Simulation summary

Crystal  Symmetry  System  Method  Remark  Highest Γ-point phonon frequency [1/cm]  lab value
Hf₂GaN  No. 160  -  GGA-PBEsol  without LO-TO splitting  545  -
LaRu2SiAs  I4mm  -  r²SCAN  without LO-TO splitting  373  -
Ge6SiC  R3m  -0.5% uniaxial strain along [0001]  GGA-PBEsol  without LO-TO splitting  733  -
Hf₃S₄Te₂  No. 12  -  rVV10  without LO-TO splitting  312  -
Zn8S6SeTe  R3m  -  Stillinger-Weber (force field)  without LO-TO splitting  457  -
BaB2HfO6  R-3  +2% uniaxial strain along [11-20], other dimensions held  r²SCAN  without LO-TO splitting  1250  -
ordered Hf₀.₅Zr₀.₅O₂  No. 65  -  r²SCAN  without LO-TO splitting  796  -
InNbO₄  No. 216  -  r²SCAN+D3(BJ)-ATM  without LO-TO splitting  992  InNbO4 (P2/c): highest zone-centre phonon = 817 cm⁻¹ (powder, Raman spectroscopy)